Simulation summary

Calculations on yttrium digermanate in P21/m with DFT-r2SCAN yield a bulk modulus K of 102 GPa. In experiments on GeO2 (P3121), the bulk modulus is 39.2 GPa (single crystal, high-pressure single-crystal X-ray diffraction). Calculations on alpha-quartz germanium(IV) oxide in P3121 with r2SCAN+rVV10 yield a bulk modulus K of 44 GPa. Calculations on ordered GaSb0.5P0.5 in I-42d with r2SCAN+rVV10 yield a bulk modulus K of 71 GPa. With DFT-r2SCAN, we obtain for MnRhAl2 in I4/mmm a bulk modulus K of 142 GPa. Calculations on Cs2BaBr4 in I-42d with r2SCAN+rVV10 yield a bulk modulus K of 21 GPa. With DFT-r2SCAN, we obtain for Cd3Ti2O7 in Cmc21 a bulk modulus K of 158 GPa. With r2SCAN+rVV10, we obtain for Ga2GeTe in P-4m2 a bulk modulus K of 56 GPa. With r2SCAN+rVV10, we obtain for dipotassium tritelluride in Cmc21 a bulk modulus K of 17 GPa. Calculations on Li2NiMn(PO4)2 in Pmc21 with r2SCAN+U yield a bulk modulus K of 100 GPa. Calculations on SrPt2Cd4 in P42/mnm with r2SCAN+rVV10 yield a bulk modulus K of 86 GPa. Calculations on Tm4ZrN5 in I4/m with DFT-r2SCAN yield a bulk modulus K of 205 GPa. With DFT-r2SCAN, we obtain for Sc2Fe3Al in P63/mmc a bulk modulus K of 103 GPa. Calculations on Y3Ni6Al2 in Im-3m with DFT-r2SCAN yield a bulk modulus K of 110 GPa. With r2SCAN+U, we obtain for Cu2ZnB2O6 in P21/c a bulk modulus K of 87 GPa. With DFT-r2SCAN, we obtain for YTiSbO6 in P312 a bulk modulus K of 162 GPa. With r2SCAN+rVV10, we obtain for Cu2AsS4 in I-42m a bulk modulus K of 48 GPa. Calculations on Sc2RhB6 in Pbam with DFT-r2SCAN yield a bulk modulus K of 222 GPa. Calculations on Nb4BeC2 in Cmcm with DFT-r2SCAN yield a bulk modulus K of 228 GPa. Calculations on Mn3Fe3Ga2 in P-4m2 with DFT-r2SCAN yield a bulk modulus K of 115 GPa. With DFT-r2SCAN, we obtain for ordered Mg0.75Zn0.25Te in I-42m a bulk modulus K of 40 GPa. Calculations on LuTaC2 in R-3m with DFT-PBEsol yield a bulk modulus K of 236 GPa. With DFT-r2SCAN, we obtain for Th2Sb3Se in P4mm a bulk modulus K of 81 GPa. Calculations on NbIrGe in Pnma with DFT-PBEsol yield a bulk modulus K of 245 GPa. As measured, PbGeO3 (Pm-3m) has a bulk modulus of 196 GPa (powder, Birch-Murnaghan fit to diamond-anvil-cell P-V data). With DFT-r2SCAN, we obtain for lead metagermanate in R-3 a bulk modulus K of 41 GPa.